## Sn₂TiSc₃N₂ (space group P3m1), biaxially strained by +0.8% in the (0001) plane
r²SCAN results
lattice constant a: 3.272 Å
lattice constant c: 14.17 Å
density: 5.664 g/cm³
mean distance to the nearest neighbour: 2.409 Å
shortest distance from N to its first shell of neighbours: 2.166 Å
longest distance from N to its first shell of neighbours: 2.235 Å

## Hg₂PoTe (space group P4/mmm), +2% strain applied along the [110] axis
r²SCAN results
lattice constant a: 4.403 Å
lattice constant c: 6.127 Å
density: 10.32 g/cm³
mean distance to the nearest neighbour: 3.063 Å
shortest distance from Po to its first shell of neighbours: 3.063 Å
longest distance from Po to its first shell of neighbours: 3.153 Å

## BiLaO₄ (space group C2/c), -1% strain applied along the [010] axis
HSE results
lattice constant a: 7.431 Å
lattice constant b: 11.47 Å
lattice constant c: 5.321 Å
density: 7.784 g/cm³
mean distance to the nearest neighbour: 2.103 Å
shortest distance from Bi to its first shell of neighbours: 2.017 Å

## C₆Cl₃F₃ (space group C2/c)
r2SCAN+D3(BJ) results
remark: doubtful
lattice constant a: 9.413 Å
lattice constant c: 6.877 Å

## Ga₃Rh₄Mg (space group R-3m), 8 GPa
GGA-PBEsol results
lattice constant a: 4.199 Å
lattice constant c: 20.54 Å
density: 10.25 g/cm³
mean distance to the nearest neighbour: 2.533 Å
mean distance from the Rh site to its first shell of neighbours: 2.670 Å

## CSe₂ (space group P4₂/mnm), 1 GPa
HSE06+D3 results
lattice constant a: 5.377 Å
lattice constant c: 6.052 Å
density: 3.226 g/cm³
mean distance to the nearest neighbour: 1.683 Å
shortest distance from C to its first shell of neighbours: 1.683 Å
longest distance from C to its first shell of neighbours: 1.683 Å

## In₃Ru (space group P4₂/mnm)
HSE results
lattice constant a: 7.007 Å
lattice constant c: 7.267 Å
density: 8.295 g/cm³
mean distance to the nearest neighbour: 2.664 Å
shortest distance from In to its first shell of neighbours: 2.649 Å
longest distance from In to its first shell of neighbours: 2.774 Å
expt.: a = 6.995, c = 7.236 Å (powder X-ray diffraction)

## CoTiY₂Si₂ (space group P-4m2)
r²SCAN results
lattice constant a: 3.964 Å
lattice constant c: 7.253 Å
density: 4.965 g/cm³
mean distance to the nearest neighbour: 2.670 Å

## TcMgF₆ (space group R-3), 20 GPa
r²SCAN results
remark: doubtful: two programs disagree under PBEsol
lattice constant a: 4.515 Å
change in volume: -23.48 %

## CS₁₄ (space group R-3m), 0.5 GPa
HSE06+D3 results
lattice constant a: 10.82 Å
lattice constant c: 11.55 Å
density: 1.961 g/cm³
mean distance to the nearest neighbour: 1.937 Å
shortest distance from C to its first shell of neighbours: 1.542 Å
longest distance from C to its first shell of neighbours: 1.542 Å
expt.: CS14 (rhombohedral, R-3m) at ambient pressure: a = 10.668, c = 11.551 Å (single crystal, X-ray diffraction)

## Al₃NiRhPt (space group I4/mmm)
r²SCAN results
lattice constant a: 4.094 Å
lattice constant c: 18.76 Å
density: 9.242 g/cm³
mean distance to the nearest neighbour: 2.548 Å

## AgCu₄Ir (space group P3m1), +3% strain applied along the [11-20] axis
r²SCAN results
lattice constant a: 2.642 Å
lattice constant c: 12.83 Å
density: 11.62 g/cm³
mean distance to the nearest neighbour: 2.549 Å
shortest distance from Ir to its first shell of neighbours: 2.625 Å
longest distance from Ir to its first shell of neighbours: 2.924 Å

## CoNiSi2 (space group Pmc21), +1% biaxial strain in the (001) plane
r²SCAN results
lattice constant a: 3.149 Å
lattice constant b: 5.832 Å
lattice constant c: 5.139 Å
density: 6.116 g/cm³
mean distance to the nearest neighbour: 2.264 Å
shortest distance from Si to its first shell of neighbours: 2.250 Å

## monoclinic As₂Te₃, +3% strain applied along the [001] axis
r2SCAN+D3(BJ) results
lattice constant a: 14.51 Å
lattice constant b: 3.991 Å
lattice constant c: 10.25 Å
density: 5.982 g/cm³
mean distance to the nearest neighbour: 2.699 Å
shortest distance from As to its first shell of neighbours: 2.639 Å
expt.: As2Te3 (C2/m): a = 14.4 Å (300 K, on the paper's own axes); unstrained As2Te3 (monoclinic, C2/m): density 6.25 g/cm³

## Nb3WMo3 (space group Fmm2)
r²SCAN results
lattice constant a: 3.204 Å
lattice constant b: 4.540 Å
lattice constant c: 31.95 Å
density: 10.72 g/cm³
mean distance to the nearest neighbour: 2.747 Å
shortest distance from Nb to its first shell of neighbours: 2.778 Å

## corundum-type Mg4Ta2O9 (space group P-3c1)
HSE results
lattice constant a: 5.153 Å
lattice constant c: 14.03 Å
density: 6.208 g/cm³
mean distance to the nearest neighbour: 1.964 Å
shortest distance from Ta to its first shell of neighbours: 1.899 Å
longest distance from Ta to its first shell of neighbours: 2.112 Å
expt.: a = 5.165, c = 14.046 Å (diffraction)

## Ni₄PtFeMn₄ (space group P4mm), biaxially strained by +0.8% in the (001) plane
GGA-PBEsol results
lattice constant a: 2.917 Å
lattice constant c: 14.20 Å
density: 9.700 g/cm³
mean distance to the nearest neighbour: 2.477 Å
shortest distance from Pt to its first shell of neighbours: 2.556 Å
longest distance from Pt to its first shell of neighbours: 2.986 Å

## C₄H₅BrN₂O (space group P-1), 1 GPa
r2SCAN+D3(BJ) results
lattice constant a: 6.167 Å
lattice constant b: 6.840 Å
lattice constant c: 7.035 Å
density: 2.231 g/cm³
mean distance to the nearest neighbour: 1.226 Å
shortest distance from H to its first shell of neighbours: 1.008 Å

## Zn₂Si₂PSb₂As (space group C2), biaxially strained by +4.5% in the (001) plane
HSE results
lattice constant a: 13.24 Å
lattice constant b: 6.095 Å
lattice constant c: 5.603 Å
density: 4.428 g/cm³
mean distance to the nearest neighbour: 2.448 Å
shortest distance from Si to its first shell of neighbours: 2.338 Å

## CrTe₂, sheet
GGA-PBEsol results
lattice constant a: 3.616 Å
mean distance to the nearest neighbour: 2.661 Å
height between the outermost atoms: 3.301 Å

## Co₂Ti₅ (space group C2/c)
r²SCAN results
lattice constant a: 13.65 Å
lattice constant b: 5.575 Å
lattice constant c: 5.619 Å
density: 5.556 g/cm³
mean distance to the nearest neighbour: 2.329 Å
β of the conventional cell: 92.94 °

## GaCuMg₆ (space group Amm2)
r²SCAN results
lattice constant a: 4.798 Å
lattice constant b: 6.236 Å
lattice constant c: 10.35 Å
density: 2.993 g/cm³
mean distance to the nearest neighbour: 2.943 Å
shortest distance from Ga to its first shell of neighbours: 2.955 Å

## Cu4ZnCdGe2S2Se6 (space group Cm)
HSE results
lattice constant a: 11.09 Å
lattice constant b: 7.966 Å
lattice constant c: 7.926 Å
density: 5.289 g/cm³
mean distance to the nearest neighbour: 2.344 Å
β of the conventional cell: 90.41 °

## GeSc₂S₄ (space group F222)
r²SCAN results
lattice constant a: 7.422 Å
lattice constant b: 7.424 Å
lattice constant c: 10.48 Å
density: 3.346 g/cm³
mean distance to the nearest neighbour: 2.556 Å